DFT results

rock-salt NbC [Fm-3m] / GGA-PBEsol / density 7.922 g/cm3 / mean distance to the closest neighbouring atom 2.224 angstrom / cell length a 4.447 angstrom / average of the 6 shortest interatomic distances from the Nb site 2.224 angstrom [experiment: density = 7.8 g/cm³ (fcc, pyrolytic deposit), a = 4.469 Å (NaCl type, 293 K)]
AlIn3 [I4/mmm] / LDA (remark: doubtful: the cell and its end members may not have kept one structure) / mixing enthalpy (reference states: In and Al, both in space group I4/mmm) 104.9 meV/atom
WC-type MoP, +0.8% uniaxial strain along [0001] / AM05 / D(E) averaged from about 0.2 eV below to about 0.2 eV above EF 0.373 states/eV per atom / mean carrier speed at the Fermi energy 6.440 10⁵ m/s / directionally averaged bare plasma frequency 5.626 eV / Drude plasma frequency for light polarized in the basal plane 5.304 eV / unscreened plasma frequency along c 6.220 eV / ρ × λ (directional average) 10.95 10⁻¹⁶ Ω m²
Ca1 Mg2 Sb2 [P3̄m1, No. 164], -0.5% biaxial strain in the (0001) plane / GGA-PBEsol / orientationally averaged effective hole mass (harmonic average) 0.210 m_0 / E_strained − E_unstrained 0.446 meV/atom / mean in-plane stress σ∥ (positive = tensile) -0.495 GPa
Au1 Li3 [Fm3̄m, No. 225] / GGA-PBE / cell volume per atom 16 A^3/atom [experiment: volume = 15.64 Å³/atom (diffraction)]
zinc-blende BeSe [F4̄3m, No. 216], at 8 GPa / PET-OMAD-S (machine-learned potential) / B0 107 GPa [experiment: BeSe (zincblende, F-43m) at ambient pressure: bulk modulus = 92 GPa]
InScN2 [P3m1] / PET-OMat-S (machine-learned potential) (remark: without LO-TO splitting) / highest phonon wavenumber at q = 0 (without LO–TO splitting) 557 cm^-1
β-SiC, -1% uniaxial strain along [110] / Vashishta (force field) / cell volume per atom 10 A^3/atom [experiment: unstrained SiC (F-43m): volume = 10.35 Å³/atom (diffraction)]